First-principles data

| Crystal | Symmetry | System | Theory | Remark | Result | experiment |
|---|---|---|---|---|---|---|
| Mg1 Pd1 Y1 | - | thin (001)-oriented layer, about 13 Å thick (on the ordered crystal's own axes) | AM05 | - | work function 2.41 eV | - |
| ZrMnPt2 | - | (100) film, about 8 Å thick, with Ti for the outermost Mn | GGA-PBEsol | doubtful | near-Fermi-level density of states (DOS, window half-width ≈ 0.2 eV) 0.791 states/eV per atom; spin polarisation of the electronic states near the Fermi level -28.31 %; maximum atom-resolved spin moment 3.178 μ_B | - |
| Al1 Ga1 Se4 Sr1 | No. 125 | (101) surface, 7.2 Å film | BEEF-vdW | - | valence band maximum below the vacuum level 5.91 eV | - |
| Cr3 V2 W1 | No. 65 | (100) surface, 4.1 Å film | GGA-PBEsol | - | surface energy γ 3.35 J m-2 | - |
| niobium trisulfide-I | - | - | LDA | doubtful: it includes the strain energy of another functional's geometry | heat of formation -1.00 eV atom⁻¹ | - |
| Al2 In1 | No. 164 | Ga-on-Al substitution, 1 in 18 | AM05 | doubtful: it includes the strain energy of another functional's geometry | substitution energy E_sub -0.10 eV | - |
| Sr2ZnPBi | Cmc21 | (110) surface, 8.5 Å film | r²SCAN+rVV10 | - | theoretical minimum direct energy gap 0.619 eV | - |
| ordered Ga0.625Al0.375P0.25As0.75 | No. 6 | - | r²SCAN | - | length of lattice vector a 6.876 angstrom; unit-cell edge length b 3.975 angstrom; unit-cell parameter c 13.19 angstrom | - |
| Pt3 S2 Se2 Te2 | No. 156 | N-on-Se substitution (site 1 of 2), 1 in 8 | r²SCAN+D3(BJ) | - | length of lattice vector a 3.755 angstrom; unit-cell parameter c 15.34 angstrom; mean distance between the dopant and its 3 nearest neighbours 2.218 angstrom; ΔV_atom/V_atom -2.168 % | - |
| pyrochlore indium germanate | - | Li-on-Ge substitution, 1 in 8 | PBE0 | doubtful: the cell isn't fully relaxed | theoretical largest energy gap near the Fermi level 0.999 eV; theoretical energy separation between the highest filled and lowest empty states 0.000 eV; M_tot per cell 3 μ_B; maximum atom-resolved spin moment 0.506 μ_B | undoped In2Ge2O7 (C2/m): band gap = 4.43 eV |
| O1 Si10 Sr10 | No. 12 | neutral Si monovacancy (6-fold site), 42-atom cell | GGA-PBEsol | - | near-Fermi-level density of states (DOS, window half-width ≈ 0.4 eV) 0.346 states/eV per atom | - |
| C5 Ta4 V1 | No. 139 | O-on-C substitution (next to 6 Ta), 1 in 25 | r²SCAN | doubtful: the cells may differ in a second way, such as a distortion that only some of them made, so their differences needn't come from the stated change | mean distance between the dopant and its 6 nearest neighbours 2.372 angstrom | - |
| pyrite-type lead(IV) oxide | - | Ge-on-Pb substitution, 12.5% Ge | GGA-PBEsol | - | theoretical energy separation between the highest filled and lowest empty states 0.075 eV | - |
| Ag5 Br2 F3 | No. 12 | (100) surface, 20.6 Å film | HSEsol+SOC | - | valence band maximum below the vacuum level 6.31 eV | - |
| BaCaSi | Pnma | (010) surface, 12.5 Å film | r²SCAN | - | valence band maximum below the vacuum level 2.82 eV | - |
| La3Cr2N6 | I4/mmm | (101) surface, 11.2 Å film | vdW-DF | - | near-Fermi-level density of states (DOS, window half-width ≈ 0.2 eV) 0.413 states/eV per atom; spin polarisation of the electronic states near the Fermi level 33.79 % | - |
| In1 N1 Zr4 | No. 10 | neutral Zr monovacancy (site 3 of 5), 24-atom cell | r²SCAN | doubtful: the average over energy may be far from the value at the Fermi level itself, and can even change the other way | near-Fermi-level density of states (DOS, window half-width ≈ 0.4 eV) 0.696 states/eV per atom | - |
| TaCo3 | I4/mmm | (100) surface, 7.2 Å film | GGA-PBEsol | - | near-Fermi-level density of states (DOS, window half-width ≈ 0.2 eV) 1.290 states/eV per atom; spin polarisation of the electronic states near the Fermi level -38.05 %; maximum atom-resolved spin moment 1.538 μ_B | - |
| MgSc2Al9 | P4/mmm | neutral Sc vacancy, 48-atom cell | GGA-PBEsol | - | near-Fermi-level density of states (DOS, window half-width ≈ 0.4 eV) 0.365 states/eV per atom | - |
| Ba1 O6 Ru2 | No. 162 | - | PBEsol+DMFT | - | largest long-lived d-shell local moment in the paramagnetic state 0.743 μ_B; largest instantaneous d-shell magnetic moment 1.827 μ_B; quasi-particle mass in units of the bare band mass 1.837 | - |
| WCrCo2 | P4/mmm | - | r²SCAN+rVV10 | - | near-Fermi-level density of states (DOS, window half-width ≈ 0.4 eV) 0.771 states/eV per atom | - |
| Ba1 Bi2 Li4 | No. 166 | - | HSE | - | mean atomic volume 25.9 Å³ per atom | - |
| Fe1 N1 Ni2 Pd1 | No. 123 | Mn-on-Fe substitution, 1 in 6 | PBEsol+DMFT | - | largest long-lived d-shell local moment in the paramagnetic state 3.528 μ_B; largest instantaneous d-shell magnetic moment 3.696 μ_B | - |
| Ni1 Sc3 Zn2 | No. 123 | (110) surface, 6.8 Å film | BEEF-vdW | doubtful: it includes the strain energy of another functional's geometry | surface energy γ 1.35 J m-2 | - |
| Sb1 Tb1 Zr1 | No. 139 | - | GGA-PBEsol | - | near-Fermi-level density of states (DOS, window half-width ≈ 0.2 eV) 3.211 states/eV per atom; spin polarisation of the electronic states near the Fermi level -74.91 %; maximum atom-resolved spin moment 5.958 μ_B | ordered moment = 5.6 μB (powder, for Tb, 2 K, neutron diffraction) |
| ordered In0.8Al0.2P0.8Sb0.2 | No. 44 | - | PET-OMat-S (machine-learned potential) | - | heat of formation -0.24 eV atom⁻¹ | - |
| Co1 Rh2 Se6 | - | thin (100)-oriented layer, about 9 Å thick (on the ordered crystal's own axes) | HSE | - | work function 5.16 eV | - |
| Au1 Fe1 O6 Sr2 | No. 148 | - | r²SCAN | not the ground state | heat of formation -1.77 eV atom⁻¹ | - |
| ordered In0.5Ga0.5Te0.5S2.5 | No. 1 | - | r²SCAN | doubtful | mh* (harmonic average over directions) 2.459 m_e | - |
| NaGeP | P3m1 | neutral Ge vacancy, 72-atom cell | r²SCAN | - | average outward displacement of the defect's nearest neighbors -0.054 angstrom; displacement d_max of the most displaced host atom 0.123 angstrom | - |
| Ag1 Au1 Sc1 | No. 129 | (100) surface, 8.8 Å film | r²SCAN+SOC | - | near-Fermi-level density of states (DOS, window half-width ≈ 0.2 eV) 0.532 states/eV per atom | - |
| Ag1 Cu1 In4 | No. 69 | Pt-on-Cu substitution, 1 in 4 | OFR2 | doubtful: the average over energy may be far from the value at the Fermi level itself, and can even change the other way | near-Fermi-level density of states (DOS, window half-width ≈ 0.4 eV) 0.374 states/eV per atom | - |